DFT-r2SCAN run on sodium lutetium tungstate (NaLuW₂O₈) (I4̄) finished: mean atomic volume = 12.3 Å3/atom
r2SCAN+U run on LiCrF₅ (C2/c) finished: mean atomic volume = 13.7 Å3/atom
DFT-r2SCAN run on MgNiP (P-6m2) finished: mean atomic volume = 14.8 Å3/atom
r2SCAN+rVV10 run on rock salt rubidium bromide finished: mean atomic volume = 40.1 Å3/atom [measured: volume 40.65 Å³/atom (diffraction)]
r2SCAN+rVV10 run on IrTe6Cl3 (R-3c) finished: mean atomic volume = 28.1 Å3/atom
DFT-r2SCAN run on Co2GeSiS6 (P42cm) finished: mean atomic volume = 21.1 Å3/atom
r2SCAN+rVV10 run on Cs₂RbScCl₆ (P2₁/c) finished: mean atomic volume = 33.3 Å3/atom
DFT-r2SCAN run on LaPtSb₂ (P4/nmm) finished: mean atomic volume = 26.1 Å3/atom
r2SCAN+rVV10 run on wulfenite (PbMoO4) (I41/a) finished: mean atomic volume = 14.7 Å3/atom [measured: volume 14.90 Å³/atom (diffraction)]
r2SCAN+rVV10 run on K₂Pb₂S₃ (I2₁3) finished: mean atomic volume = 29.8 Å3/atom
DFT-PBE run on CrSeCl (Pnma) finished: mean atomic volume = 21.9 Å3/atom
r2SCAN+U+rVV10 run on ε-ferric oxyhydroxide finished: mean atomic volume = 8.2 Å3/atom [measured: volume 8.19 Å³/atom (diffraction)]
DFT-PBE run on Sc₃Ni₄Si₂B₂ (Immm) finished: mean atomic volume = 12.9 Å3/atom
r2SCAN+U run on BaGdMoO4 (Cmcm) finished: mean atomic volume = 14.8 Å3/atom
DFT-r2SCAN run on CaAg₃Ge₂ (Imma) finished: mean atomic volume = 20.4 Å3/atom
DFT-r2SCAN run on Pd₂GaSn (P2₁) finished: mean atomic volume = 16.7 Å3/atom
DFT-r2SCAN run on Ti3B4C (P63/mmc) finished: mean atomic volume = 8.9 Å3/atom
DFT-r2SCAN run on LiNiSi₂O₆ (C2/c) finished: mean atomic volume = 9.8 Å3/atom
HSEsol run on RbK₂Cd₃Sb₃ (P6̄2m) finished: mean atomic volume = 35.3 Å3/atom
r2SCAN+rVV10 run on CoAuSe₂Br₄ (P2₁) finished: mean atomic volume = 24.9 Å3/atom
r2SCAN+rVV10 run on ferric titanate (Fe₂TiO₅) (Cc) finished: mean atomic volume = 10.3 Å3/atom [measured: Fe2TiO5 (C2/c): volume 10.43 Å³/atom (diffraction)]
DFT-r2SCAN run on NaAgPO₄ (Pccm) finished: mean atomic volume = 14.7 Å3/atom
DFT-PBE run on Tl₅Te₃ (I4/mcm) finished: mean atomic volume = 33.7 Å3/atom [measured: volume 31.44 Å³/atom (diffraction)]
DFT-r2SCAN run on RbBrCl₂ (R3̄m) finished: mean atomic volume = 30.7 Å3/atom
r2SCAN+U run on BaLaMn₂O₆ (Fm3̄m) finished: mean atomic volume = 12.0 Å3/atom
DFT-PBE run on Ag₂HgO₂ (P4₃2₁2) finished: mean atomic volume = 17.3 Å3/atom [measured: volume 16.05 Å³/atom (diffraction)]
DFT-r2SCAN run on Ta6Ni4C5 (P4/mmm), no spin finished: mean atomic volume = 11.5 Å3/atom
DFT-r2SCAN run on Rb2TlHgF6 (Fm-3m) finished: mean atomic volume = 19.4 Å3/atom
DFT-PBE run on AgMn₄F₁₂ (Im3̄m) finished: mean atomic volume = 14.5 Å3/atom
DFT-PBE run on double perovskite La₂MnFeO₆ (P2₁/c) finished: mean atomic volume = 12.0 Å3/atom
DFT-PBE run on WOs₈Pd (Amm2) finished: mean atomic volume = 14.5 Å3/atom
r2SCAN+rVV10 run on CsCuCl₂ (P1) finished: mean atomic volume = 26.1 Å3/atom